vdW-DF2 gives Cr3Si (Pm-3n) a spin magnetic moment μS on the chromium atom of 0.00 Bohr magnetons.

MS2 gives hexagonal sodium β-alumina (P6_3/mmc) a stiffness matrix element C33 of 273 GPa, a stiffness matrix element C44 of 41.6 GPa and a stiffness matrix element C66 of 104 GPa. When it is measured, the C33 is 245 GPa (beta alumina, single crystal, inelastic neutron scattering), the C44 is 45 GPa (beta alumina, single crystal, optical interferometry) and the C66 is 108 GPa (beta alumina, single crystal, optical interferometry).

PBE gives EuZn2P2 (P-3m1) a volume per atom of 20 Å^3/atom.

r2SCAN predicts that zinc-blende cadmium(II) telluride has an E_coh of 2.24 eV per atom. Experimentally, it has a cohesive energy of 99 kcal/mol, or 2.15 eV per atom (ZnS type, atomization enthalpy at 298 K, thermochemical cycle).

LDA predicts that tetragonal lanthanum oxide bromide (P4/nmm) has a volume per atom of 20 Å^3/atom. In experiments on it, the volume is 21.31 Å³/atom (diffraction).

r2SCAN-L predicts that L21 Ni2TiGa has a spin magnetic moment μS on the nickel atom of 0.00 Bohr magnetons and a spin magnetic moment μS on the titanium atom of 0.00 Bohr magnetons.

RPBE gives monoclinic lithium triniobate (P2_1/c) a total (electronic + ionic) dielectric constant of 40. In experiments on LiNb3O8 (P21/c), the static permittivity is 34.

PBE0 predicts that tetragonal Ba2ZrS4 (I4/mmm) has a unit-cell parameter a of 4.971 Å and a c lattice constant of 15.750 Å. Experiment gives it a = 4.854, c = 15.911 Å (single crystal, 100 K, single-crystal X-ray diffraction).

r2SCAN+D3 predicts that zinc-blende boron monophosphide (F-43m) has a total (electronic + ionic) dielectric constant of 9. When it is measured, the static permittivity is 11 (cubic, 298 K).

PBEsol predicts that monoclinic Li2WO3(TeO3) (P2_1/c) has a formation enthalpy of -1.9 eV per atom.

LAK gives cubic potassium metatantalate (Pm-3m) a longitudinal elastic wave velocity of 7.50 km/s, a transverse sound velocity vt of 4.41 km/s and a Debye temperature θD of 617 K. Experiment gives it a Debye temperature of 594 K (cubic perovskite, from elastic constants, low-temperature limit).

LAK predicts that rock-salt magnesium monoxide has a zone-center TO phonon frequency of 402 cm-1. Experiment gives it a zone-centre TO phonon of 401 cm⁻¹ (295 K, from oscillator fit to reflectance, infrared reflectance).

r2SCAN predicts that enargite-type copper(I) tetrathiophosphate has a formation enthalpy of -0.4 eV per atom.

PBE0 gives La4InSbS9 (P41212) a unit-cell parameter a of 10.350 Å and a c lattice constant of 28.297 Å. Experimentally, it has a = 10.273, c = 28.312 Å (293 K, diffraction).

G0W0@r2SCAN, plus r2SCAN's shift by spin-orbit coupling predicts that rhombohedral bismuth(III) iodide (on the r2SCAN+rVV10 structure) has a theoretical electronic band gap of 2.3 eV. Experimentally, BiI3 (R-3) has a band gap of 1.7 eV.

revPBE predicts that hafnium tin carbide MAX phase (P6_3/mmc) has a volume per atom of 18 Å^3/atom.

HSE06 with spin-orbit coupling gives bismuthinite (bismuth sulphide) (on the r2SCAN+rVV10 structure) a theoretical electronic band gap of 1.5 eV. Experimentally, Bi2S3 (Pnma) has a band gap of 1.3 eV (298 K).

optB88-vdW gives orthorhombic calcium iridate (Cmcm) a B0 of 168 GPa. As measured, it has a bulk modulus of 180.2 GPa (powder, in situ x-ray diffraction under pressure).

MS2 gives topaz-OH (Al2SiO4(OH)2) (Pnma) a modulus of elasticity in shear (isotropic) of 110 GPa, a polycrystalline Young's modulus E of 270 GPa, a Poisson's ratio (polycrystalline average) of 0.223, a stiffness matrix element C11 of 350 GPa, a stiffness matrix element C12 of 85.3 GPa and a stiffness matrix element C13 of 121 GPa.

r2SCAN predicts that cubic osmium diselenide (Pa-3) has a volume per atom of 18 Å^3/atom. As measured, it has a volume of 17.52 Å³/atom (diffraction).

r2SCAN0 gives geikielite (magnesium titanium trioxide) a unit-cell parameter a of 5.021 Å and a c lattice constant of 13.786 Å. In the lab, it shows a = 5.07, c = 13.95 Å (geikielite).

BLYP predicts that monoclinic tin hexaselenohypodiphosphate (P2_1/c) (remark: it relaxed far from the starting structure) has a formation enthalpy of -0.2 eV per atom.

PBE gives Pb4FeSb6S14 (P21/c) a modulus of elasticity in shear (isotropic) of 12.0 GPa, a polycrystalline Young's modulus E of 30.8 GPa, a Poisson's ratio (polycrystalline average) of 0.286, a stiffness matrix element C11 of 46.8 GPa, a stiffness matrix element C12 of 15.3 GPa and a stiffness matrix element C13 of 21.6 GPa.

RPBE predicts that hexagonal Mo5Ge3 (P6_3/mcm) has a volume per atom of 16 Å^3/atom.

BLYP predicts that Heusler Pd2TiIn has a formation enthalpy of -0.5 eV per atom.

HISS gives tetragonal Tl6SI4 (P4/mnc) (on the r2SCAN+rVV10 structure) a theoretical Eg^dir of 2.14 eV. In experiments on Tl6SI4 (P4/mnc), the band gap is 2.04 eV.

HSE06+D3 gives orthorhombic lithium orthothiogermanate (Pnma) a theoretical Eg^dir of 3.60 eV. In experiments on Li4GeS4 (Pnma), the band gap is 4.13 eV (orthorhombic).

MS2 predicts that RbAuI3 (C2/m) has a unit-cell parameter a of 13.667 Å, a b lattice parameter of 8.030 Å, a c lattice constant of 8.476 Å and a β of 119.03 degrees. In the lab, RbAuI3 (C2/m) shows a = 13.447, b = 7.873, c = 8.767 Å (single crystal, 200 K, single-crystal X-ray diffraction, on the paper's own axes).

revTPSS gives PrRu4P12 (Im-3) a unit-cell parameter a of 8.039 Å. Experiment gives PrRu4P12 (Im-3) a = 8.049 Å (skutterudite).

HSE06+D3 predicts that zeta-Fe2N-type vanadium hemicarbide has a Debye temperature θD of 762 K. When V2C (phase not stated) is measured, the Debye temperature is 490 K (calorimetric, low-temperature specific heat).

HSE06 with spin-orbit coupling gives orthorhombic Cs2CdGe3Se8 (P2_12_12_1) (on the r2SCAN+rVV10 structure) a theoretical Eg^dir of 2.34 eV. Experimentally, it has a band gap of 2.49 eV (orthorhombic).

PBEsol gives hexagonal Laves phase HfAl2 a c lattice constant of 8.630 Å. As measured, it has a = 5.241, c = 8.674 Å (powder X-ray diffraction).